Computed values

| crystal | symmetry | observed | functional | remark | heat of formation [eV/atom] |
|---|---|---|---|---|---|
| Ti2SrBaS6 | #123 | - | SevenNet-l3i5 (machine-learned potential) | - | -1.58 |
| GeSi9 | #160 | - | PET-MAD-S 1.6 (machine-learned potential) | - | 0.00 |
| VCo6O8 | #166 | - | PBE+U | - | -1.49 |
| CdHgZn2Te4 | Cm | - | PW91 | doubtful: it includes the strain energy of another functional's geometry | -0.38 |
| mohite (SnCu2S3) | - | formation enthalpy = -264 kJ/mol (from its formation enthalpy from sulphides) | PBEsol+D3(BJ) | doubtful: it includes the strain energy of another functional's geometry | -0.42 |
| In2Al3N2As3 | R3m | - | DFT-r2SCAN | - | -0.34 |
| V3Ta5N8 | #42 | - | MACE-MPA-0 (machine-learned potential) | - | -0.98 |
| Fe4HoSi6 | #121 | - | DFT-PBE | - | -0.49 |
| H2PbRu2As2O10 | #12 | - | revPBE | not the ground state; doubtful: it includes the strain energy of another functional's geometry | -0.88 |
| RbP2BiSe6 | #4 | - | PBE+D4 | - | -0.36 |
| ZnCdMg2O4 | #6 | - | DFT-r2SCAN | - | -2.11 |
| MoTa2CN2 | #38 | - | DFT (LDA) | - | -1.02 |